DFT results

Experimentally, Ni3V2O8 (Cmce) has a bulk modulus of 143 GPa (powder, high-pressure X-ray diffraction to 7.6 GPa). PBEsol, Reuss's bound at 300 K, on the crystal relaxed again in that gives kagome-staircase Ni3V2O8 a bulk modulus of 144 GPa.

AM05 predicts that the ytterbium titanium oxide Yb2Ti2O7 (Fd-3m) has a calculated band gap of 0.0 eV.

When AlV4S8 (F-43m) is measured, a = 9.656 Å (X-ray powder diffraction). PBE gives the aluminum vanadium sulfide AlV4S8 (F-43m) a lattice constant a of 9.686 Å.

PBE+D3 gives the calcium gallium oxide CaGa2O4 (Pna21) a formation energy of -2.3 eV/atom.

Experiment gives SnTe (Fm-3m) a band gap of 0.3 eV (NaCl type). HSE06, corrected for spin-orbit coupling gives rock-salt SnTe a calculated band gap of 0.0 eV.

PBEsol gives Bi6Cu3S10I (Pnma) a formation energy of -0.3 eV/atom.

Measurements on GaN (F-43m) find a band gap of 3.28 eV (zincblende). r2SCAN predicts that zinc-blende GaN (F-43m) has a calculated band gap of 2.2 eV.

As measured, GdAlO3 (Pnma) has an optical gap of 7.08 eV (host exciton energy). r²SCAN0 gives GdAlO3 perovskite (Pnma) a calculated band gap of 7.9 eV.

HSEsol predicts that calcite-type FeBO3 has a calculated least direct gap of 3.65 eV.

As measured, Ge3N4 (Fd-3m) has a bulk modulus of 296 GPa (γ). RPBE predicts that gamma-Ge3N4 has a bulk modulus of 200 GPa.

As measured, Co2Al5 (P63/mmc) has a Debye temperature of 601 K (single crystal, calorimetric, relaxation calorimetry). vdW-DF2 gives Co2Al5 intermetallic (P63/mmc) a longitudinal speed of sound of 6.97 km/s, a transverse speed of sound of 4.13 km/s and a Debye temperature of 559 K.

Experiment gives SrBi2Nb2O9 (Cmc21) a band gap of 3.43 eV (powder, UV-visible absorption edge). revPBE gives orthorhombic SrBi2Nb2O9 a calculated least direct gap of 2.84 eV.

vdW-DF-cx predicts that monazite CePO4 has a magnetic moment of 0.2 μB/atom.

PBE+D3 gives Ba2ZnSi2O7 (C2/c) (remark: of the electrons alone, at long wavelengths) a refractive index of 1.78 and a birefringence of 0.0279.

In the lab, Fe2Mo3O8 (P63mc) shows a volume of 11.20 Å³/atom (diffraction). r2SCAN predicts that kamiokite (Fe2Mo3O8) has a volume of 11 Å³/atom.

RPBE predicts that Nd3Ga3Ge2O10S3 (P-62c) has a formation energy of -2.0 eV/atom.

Measurements on Bi2S3 (Pnma) find a volume of 25.35 Å³/atom (diffraction). SCAN gives stibnite-type Bi2S3 a volume of 26 Å³/atom.

HSEsol gives perovskite NaMnF3 an elastic constant C33 of 99.7 GPa, an elastic constant C44 of 23.0 GPa and an elastic constant C66 of 28.4 GPa.

Experiment gives BiSI (Pnma) a smallest direct gap of 1.63 eV (room-temperature photoluminescence peak). G0W0@r²SCAN predicts that demicheleite-(I) (BiSI) (Pnma) (on the r2SCAN+rVV10 structure) has a calculated least direct gap of 2.74 eV.

Experiment gives NaSbS2 (alloy, Fm-3m) a smallest direct gap of 2.0 eV (film, optical absorption). vdW-DF-cx gives monoclinic NaSbS2 (C2/c) a calculated least direct gap of 0.76 eV.

When K2CuNbS4 (Fddd) is measured, the volume is 26.50 Å³/atom (diffraction). r²SCAN+rVV10 gives the potassium copper niobium sulfide K2CuNbS4 (Fddd) a volume of 26 Å³/atom.

Experiment gives Mn2O3 (Pbca) a volume of 10.43 Å³/atom (diffraction). vdW-DF3-opt2 predicts that α-Mn2O3 (Pbca) has a volume of 10 Å³/atom.

optB88-vdW predicts that VOCl (Pmmn) (remark: in its own antiferromagnetic order) has a magnetic moment of 0.0 μB/atom.

rev-vdW-DF2 predicts that bertrandite (Be4Si2O7(OH)2) has an isotropic shear modulus of 74.8 GPa, an isotropic Young's modulus of 166 GPa, an isotropic Poisson's ratio of 0.109, an elastic constant C11 of 206 GPa, an elastic constant C12 of 7.3 GPa and an elastic constant C13 of 22.3 GPa.